Simulation summary

Calculations on tetragonal PtAgRu6 (#123) (keeping the PtAgCu6 lattice) with r2SCAN meta-GGA yield a density of states within about 0.2 eV of the Fermi level of 1.062 states/eV per atom. With HSE06 hybrid DFT, we obtain for tetragonal LaVO4 (I41/amd) (+2% uniaxial strain along [100]) a theoretical band gap of 4.55 eV. As measured, unstrained LaVO4 (monoclinic monazite, P21/c) has a band gap of 3.5 eV (powder). Calculations on orthorhombic Nb3W2Mo3 (#71) with MACE-MPA-0 (machine-learned potential) yield a formation energy of -0.10 eV per atom. With DFT (PBEsol), we obtain for CuAsN2 (I-42d) (remark: without LO-TO splitting) a highest zone-center phonon frequency of 704 cm⁻¹.